{"compound": "Cd2Hg2SeSTe2", "space_group": "Pm, no. 6", "method": "DFT-LDA", "formation energy from the elements [eV per atom]": -0.3}
{"compound": "LiCa2AgBr6", "space_group": "R3, no. 146", "system": "+4.5% [1-100] uniaxial strain, lateral dimensions fixed", "method": "PET-OMat-S (machine-learned potential)", "energy difference ΔE with respect to the unstrained lattice [meV/atom]": 5.953, "axial stress under uniaxial loading (tensile positive) [GPa]": 1.344}
{"compound": "Ba2LuSbO6", "space_group": "Fm-3m, no. 225", "method": "GGA-PBEsol", "static dielectric constant ε0": 24}
{"compound": "YInN2", "space_group": "P3m1, no. 156", "method": "GW (G₀W₀@PBE)", "theoretical minimum vertical band gap [eV]": 1.285}
{"compound": "AgCuIn2Se4", "space_group": "I-4", "system": "at 4 GPa", "measured": "AgCuIn2Se4 (alloy, I-42d): band gap 1.09 eV (film, 300 K, optical transmission)", "method": "MS2", "remark": "doubtful: the gap is so narrow that the bands may be crossed or inverted", "theoretical minimum vertical band gap [eV]": 0.134}
{"compound": "V3Cr2W7", "space_group": "Immm", "system": "+3.6% biaxial strain in the (100) plane", "method": "rev-vdW-DF2", "average DOS within approximately ±0.4 eV of the Fermi level [states/eV per atom]": 0.580}
{"compound": "TaMo7", "space_group": "P4/mmm, no. 123", "method": "GGA-PBEsol", "electron-phonon resistivity at 300 K [μΩ·cm]": 7}
{"compound": "Rb2H2S", "space_group": "C2/c, no. 15", "method": "PET-MAD-S 1.6 (machine-learned potential)", "lowest Γ-point phonon frequency excluding acoustic modes (imaginary reported as negative) [cm^-1]": 28.80}
{"compound": "BaCu2HfSe4", "space_group": "I222, no. 23", "method": "HSE", "theoretical band gap [eV]": 2.2}
{"compound": "Pb3SiGe4", "space_group": "Amm2", "method": "r²SCAN", "mass per unit volume [g cm⁻³]": 6.731, "mean nearest-neighbour (NN) spacing [angstrom]": 2.578, "length of lattice vector a [angstrom]": 4.323, "unit cell dimension b [angstrom]": 8.605, "unit-cell edge length c [angstrom]": 12.47, "average nearest-neighbor distance at the 4-coordinate Pb site [angstrom]": 2.761}
{"compound": "Ti3SeO5", "space_group": "P31m", "method": "GFN1-xTB (tight binding)", "remark": "doubtful: it relaxed to a cell whose proportions differ from the given one's by over 8%", "electron effective mass [mₑ]": 3.49}
{"compound": "Ti2TaPd", "space_group": "P4/mmm, no. 123", "method": "MACE-MPA-0 (machine-learned potential)", "cell volume per atom [Å³/atom]": 17}
{"compound": "GaAl3As3Sb", "space_group": "P3m1, no. 156", "system": "-1.2% biaxial strain parallel to (0001)", "method": "PET-MAD-S 1.6 (machine-learned potential)", "remark": "without LO-TO splitting", "highest-frequency Γ mode without LO–TO splitting [cm^-1]": 379}
{"compound": "PrOF", "space_group": "P4/nmm, no. 129", "method": "GGA-PBEsol", "magnetic moment per atom [Bohr magnetons per atom]": 0.7}
{"compound": "BeCd2O3", "space_group": "Imm2", "method": "HSE", "formation energy from the elements [eV per atom]": -1.5}
{"compound": "B2Ga2Al3As7", "space_group": "R3m, no. 160", "method": "GGA-PBEsol", "cell volume per atom [Å³/atom]": 20}